Simulation summary

FeNaN [P6₃mc] / HSE06 / calculated energy gap 2.45 eV
Sn₇MnBa₂₄O₄₀ [I4̄] / HSE06 / calculated energy gap 3.05 eV
Ni3In7 [Im-3m] / HSE06 / calculated energy gap 0.00 eV
SnAl₂MgN₄ [I4̄2m] / DD-r²SCANH with spin-orbit coupling / calculated energy gap 4.06 eV
Ni₂UGe₂ [I4/mmm] / r²SCAN / calculated energy gap 0.00 eV [observed: band gap 0 eV (ThCr2Si2 type, a metal, no gap)]
InLiP₂Se₆ [C2] / HSE06+D3 / calculated energy gap 2.13 eV
ordered Mg₀.₅Cd₀.₅Se [I4̄2d] / HSE06 / calculated energy gap 2.57 eV
Cd₂HgMgSe₄ [I4̄2m] / HSE06 / calculated energy gap 1.55 eV
alpha-silver gallate [R3̄m], start: r²SCAN / GW (G0W0 from r²SCAN) / calculated energy gap 2.15 eV [observed: optical gap 2.4 eV (powder, optical onset)]
FeYH₄ [Cmcm] / HSE06 / calculated energy gap 0.14 eV
Zr₁₅MnPb₁₆O₄₈ [P1] / HSE06 / calculated energy gap 2.98 eV
monoclinic bismuth antimonate, no spin / r²SCAN / calculated energy gap 0.97 eV
Ta₈Rh₇ScSr₁₆O₄₈ [I4/m] / r²SCANh / calculated energy gap 2.62 eV
AgIn₈P₇F₄₈ [P1] / HSE06 / calculated energy gap 3.45 eV
CuRb₃O₂ [P2₁/c] / HSE06 / calculated energy gap 3.06 eV
AgTlS [Pnma] / DD-r²SCANH with spin-orbit coupling / calculated energy gap 1.33 eV
K2(N3)Br [R-3m] / HSE06 / calculated energy gap 5.21 eV
AlInZnO₄ [Cmcm] / r²SCANh / calculated energy gap 3.17 eV
HgBa₂O₃ [R3̄m] / evGW0 / calculated energy gap 4.46 eV
Na2ZnSnS4 [Pc] / HSE06 / calculated energy gap 3.25 eV [observed: Na2ZnSnS4 (tetragonal, I-4): band gap 3.1 eV]
Au8Sn3 [C2/m] / r²SCAN+rVV10 / calculated energy gap 0.00 eV
HgLu₃N [Pm3̄m] / r²SCAN / calculated energy gap 0.00 eV
FePd15Se32 [P-1] / r²SCAN / calculated energy gap 0.00 eV
SnBe₂SiP₄ [I4̄] / HSE06 / calculated energy gap 1.64 eV
CdMg₂Te₃ [Cc] / G0W0 with spin-orbit coupling / calculated energy gap 3.02 eV
SnBaLi₂S₄ [I4̄2m], start: r²SCAN / GW (G0W0 from r²SCAN) / calculated energy gap 4.33 eV [observed: band gap 3.07 eV (powder)]
stannite HgCu₂GeTe₄ [I4̄2m], start: HSE06 / GW (G0W0 from HSE06) / calculated energy gap 0.32 eV
SnBiSe₂F [P4/nmm] / HSE06 / calculated energy gap 1.14 eV
Al16Ti7TcO40 [Fmm2] / HSE06 / calculated energy gap 3.02 eV
Ag₃TeS [P2₁/c] / HSE06 / calculated energy gap 0.00 eV
Pb15TaTe24 [P1] / HSE06 / calculated energy gap 0.45 eV
ScMoO4 [Pbcn] / HSE06 / calculated energy gap 1.33 eV